crystal & space group & case & method & calculated band gap [eV] & experiment \\
\hline
PbSbO₂Br & I4mm, No. 107 & (100) surface plane, 7.9 Å film & RPBE & 1.9 & bulk PbSbO2Br (alloy, I4/mmm): band gap = 2.67 eV (UV/Vis diffuse reflectance) \\
CsCl-type rubidium bromide & - & - & PBEsol & 4.0 & RbBr (Fm-3m): optical gap = 6.6 eV (lowest absorption peak) \\